{"compound": "MgPbHgSnTe₄", "space_group": "No. 10", "method": "revTPSS", "density of states within about 0.2 eV of the Fermi energy [states/eV per atom]": 0.210}
{"compound": "zinc-blende BeTe", "system": "[110]–[001] shear strain: +2.25%", "method": "PBEsol", "theoretical bandgap energy [eV]": 1.7, "experimental value": "unstrained BeTe (zinc blende, F-43m): band gap 2.8 eV (300 K, indirect, optical reflection)"}
{"compound": "Ca₄AsP₁₁", "space_group": "No. 1", "system": "(100) plane strained biaxially by -1%", "method": "r²SCAN", "softest optical mode frequency at q = 0 (negative if unstable) [cm^-1]": 64.17, "mean electronic dielectric constant ε_∞": 9.386, "isotropically averaged refractive index n(λ → ∞)": 3.064}
{"compound": "ZnAl2SnP4", "space_group": "I-42m", "system": "on the lattice of ZnAl2SnAs4", "method": "r²SCAN", "softest optical mode frequency at q = 0 (negative if unstable) [cm^-1]": 101.3}
{"compound": "VRhSn", "space_group": "No. 216", "system": "using the TaRhSn cell parameters", "method": "N12-SX", "theoretical bandgap energy [eV]": 1.4}
{"compound": "Ru₄PtAl₅", "space_group": "No. 123", "method": "r2SCAN-L", "cell volume per atom [Å3/atom]": 14}
{"compound": "In₂Si₂O₇", "space_group": "No. 12", "method": "evGW0@r2SCAN", "remark": "doubtful: the step to a band edge, which was taken from another method's bands, may not hold here", "theoretical bandgap energy [eV]": 5.6}
{"compound": "ZnHfN₂", "space_group": "No. 156", "method": "HSE06", "ΔH_f [eV per atom]": -1.1}
{"compound": "AgCu2Pt", "space_group": "I-4m2", "method": "PBEsol", "density of states within about 0.2 eV of the Fermi energy [states/eV per atom]": 0.351, "isotropic shear modulus μ (Hill approximation) [GPa]": 36.08, "Hill Young's modulus E_H [GPa]": 101.4, "elastic stiffness constant C11 [GPa]": 194.5, "elastic stiffness constant C12 [GPa]": 179.1, "elastic stiffness constant C13 [GPa]": 160.1}
{"compound": "AlTlSb₂", "space_group": "No. 122", "method": "HSE06", "elastic stiffness constant C13 [GPa]": 34.14, "elastic stiffness constant C33 [GPa]": 69.50, "elastic stiffness constant C44 [GPa]": 33.37, "Poisson's ratio (Hill)": 0.263, "longitudinal sound speed in the polycrystalline material [km/s]": 3.647, "transverse elastic wave velocity in the polycrystal [km/s]": 2.069}
{"compound": "Ga₂Al₃Se₈", "space_group": "No. 12", "method": "HSE06", "density of states within about 0.4 eV of the Fermi energy [states/eV per atom]": 0.230}
{"compound": "MgIn₂SnAs₄", "space_group": "No. 121", "system": "(001) plane strained biaxially by +0.5%", "method": "r²SCAN", "softest optical mode frequency at q = 0 (negative if unstable) [cm^-1]": 61.40}
{"compound": "BaSrAl₄S₄Se₄", "space_group": "No. 21", "system": "under 6 GPa pressure", "method": "r²SCAN", "maximum distance from Ba to its first-shell neighbors [Å]": 3.173, "relative change in volume ΔV/V_0 [%]": -12.17}
{"compound": "BNbO₄", "space_group": "No. 216", "method": "LDA", "cell volume per atom [Å3/atom]": 18, "experimental value": "BNbO4 (I41/amd): volume 8.81 Å³/atom (diffraction)"}
{"compound": "RbMgSb", "space_group": "No. 129", "system": "under 1.5 GPa pressure", "method": "PBEsol", "cell volume per atom [Å3/atom]": 31}
{"compound": "Al5P4As", "space_group": "I-4m2", "system": "-3.6% uniaxial strain along [100], other dimensions held", "method": "ωB97X", "remark": "doubtful: the k-mesh, or the interpolation on it, may be too coarse", "theoretical direct band gap [eV]": 7.569}